Experiment gives TeO2 (P41212) a volume of 14.70 Å³/atom (diffraction). SevenNet-l3i5+D3(BJ) (machine-learned potential) predicts that alpha-tellurium dioxide has a mean atomic volume of 14.6 Å³/atom.
r2SCAN gives trigonal W$_{4}$Mo$_{2}$C$_{3}$Si$_{3}$ [P3m1] a phonon contribution to the basal-plane electrical resistivity at 300 K of 41.99 uOhm cm, a c-axis electron-phonon resistivity at 300 K of 149.0 uOhm cm, an electron-phonon interaction constant lambda of 0.519 and an electron mean free path at 300 K of 3.575 nm.
HSE06 predicts that cubic PdGaAl [F$\bar{4}$3m] has a c$_{44}$ of 31.92 GPa, a Voigt-Reuss-Hill Poisson ratio ν$_{VRH}$ of 0.392, a v$_{L}$ (polycrystal) of 4.805 km s⁻¹, a speed of sound (shear waves, polycrystal) of 2.027 km s⁻¹ and a Debye temperature Θ$_{D}$ from the average sound velocity of 264.3 K.
SCAN predicts that tetragonal CoNi$_{2}$Cu [P4/mmm] (constrained to the CoPt$_{2}$Cu lattice) has a density of electronic states g(E) within roughly 0.2 eV on either side of the Fermi level of 1.008 states/eV per atom, a Fermi velocity averaged over the Fermi surface of 2.997 10⁵ m/s, a near-E$_{F}$ spin polarization of -65.71 % and a largest on-site spin moment of 2.049 μ_B.
CHGNet 0.3.0 (machine-learned potential) gives CuInTe2 [I-42d] (+3.6% shear strain between [110] and [001]) a ΔE vs. the undeformed cell of 0.316 meV per atom and a shear stress σ$_{s}$ of 0.078 GPa.
vdW-DF3-opt2 gives tetragonal Ca$_{2}$ZnNSb [P4/mmm] a density of electronic states g(E) within roughly 0.2 eV on either side of the Fermi level of 0.109 states/eV per atom.
sX-LDA predicts that trigonal ordered PdSe$_{0.75}$S$_{1.25}$ [P3m1] has a calculated electronic band gap of 0.00 eV.
HSE06 predicts that orthorhombic InAl$_{2}$B$_{2}$N$_{5}$ [Imm2] has a calculated smallest direct gap of 3.522 eV.
PBEsol gives orthorhombic Pd$_{6}$Cu$_{2}$AuZn$_{3}$ [Cmmm] a calculated electronic band gap of 0.00 eV.
r2SCAN predicts that L12 TiPd$_{3}$ ((001) in-plane biaxial strain of -2%) has a minimum optical phonon frequency ω$_{min}$ at the Γ point (imaginary modes negative) of 128.6 cm-1.
LDA gives trigonal YbCd$_{2}$Sb$_{2}$ [P$\bar{3}$m1] a density of electronic states g(E) within roughly 0.2 eV on either side of the Fermi level of 1.516 states/eV per atom.
r2SCAN predicts that trigonal SnGeSi$_{4}$ [P3m1] has a calculated smallest direct gap of 0.530 eV.